{"compound": "TiTaC", "system": "slab model of the (11-20) surface, t ≈ 9 Å, outermost Ta atoms replaced with Nb", "method": "PBE", "workfunction [eV]": 3.3}
{"compound": "CdAl2O4", "space_group": "I41/amd", "system": "Cu substituting for Cd, 1 in 4", "method": "HSE06", "theoretical largest gap near EF [eV]": 2.744, "theoretical gap between the highest occupied and lowest unoccupied levels [eV]": 0.000, "total magnetization of the cell [Bohr magnetons]": 1, "highest spin magnetic moment among all atomic sites [Bohr magnetons]": 0.635}
{"compound": "CoNiSi2", "space_group": "P2_1", "system": "(001) slab, film thickness 13.3 Å", "method": "revPBE", "density of states within about 0.2 eV of the Fermi energy [states/eV per atom]": 0.480}
{"compound": "monoclinic InGaO3", "system": "(100) slab, film thickness 6.5 Å", "method": "PBE", "average nearest-neighbor distance [angstrom]": 1.937, "film thickness (nucleus to nucleus) [angstrom]": 4.343, "shortest interatomic distance d_min [angstrom]": 1.871}
{"compound": "Sb2Ga2YN5", "space_group": "I-4m2", "method": "r²SCAN+SOC", "theoretical energy band gap [eV]": 0.0}
{"compound": "Sc3Cu2AuSi3", "space_group": "Amm2", "method": "PBE", "enthalpy of formation [eV/atom]": -0.7}
{"compound": "Ti2VC3", "space_group": "Immm", "system": "(001) slab, film thickness 13.5 Å", "method": "r2SCAN", "remark": "doubtful: it includes the strain energy of another functional's geometry", "surface energy γ [J/m2]": 3.7}
{"compound": "GaAl5As3P3", "space_group": "Pmm2", "method": "HSE06@PBE", "theoretical energy band gap [eV]": 2.0}
{"compound": "ScInN2", "space_group": "P4/mmm", "system": "(110) surface, 11.4 Å film", "method": "vdW-DF-cx", "remark": "doubtful: the gap is so narrow that the bands may be crossed or inverted", "theoretical energy band gap [eV]": 0.1}
{"compound": "HgBa2CuO4", "space_group": "P4/mmm", "system": "Cs substituting for Ba, 1 in 8", "method": "PET-OMAD-S (machine-learned potential)", "energy of substitution [eV]": 3.2}
{"compound": "ordered Sc0.5Al0.5N", "space_group": "P3m1", "system": "(11-20) slab, film thickness 10.0 Å", "method": "PBEsol", "ionisation energy [eV]": 4.3}
{"compound": "LaSH", "space_group": "P4/nmm", "system": "(100) slab, film thickness 4.1 Å", "method": "r2SCAN", "conduction band minimum below the vacuum level [eV]": 2.7}
{"compound": "ordered PbMo0.5W0.5O4", "space_group": "I-4", "method": "PBEsol", "average electron effective mass [m_e]": 1.09}
{"compound": "ordered HfGe0.5Si1.5", "space_group": "C2", "method": "PBEsol", "cell length a [angstrom]": 5.058, "b-axis length [angstrom]": 8.610, "c-axis lattice parameter [angstrom]": 5.125, "calculated density [g/cm^3]": 8.790, "average nearest-neighbor distance [angstrom]": 2.643, "β angle of the conventional unit cell [deg]": 119.5}
{"compound": "ordered NiAs0.5Sb0.5", "space_group": "P-6m2", "system": "(11-20) slab, film thickness 9.4 Å", "method": "r2SCAN", "density of states within about 0.2 eV of the Fermi energy [states/eV per atom]": 0.574}
{"compound": "CuCrS2", "space_group": "R3m", "system": "under +3% of biaxial strain in the (0001) plane", "method": "PBEsol", "cell length a [angstrom]": 3.565, "c-axis lattice parameter [angstrom]": 17.77, "measured": "unstrained CuCrS2 (R3m): a = 3.481, c = 18.697 Å (300 K, diffraction)"}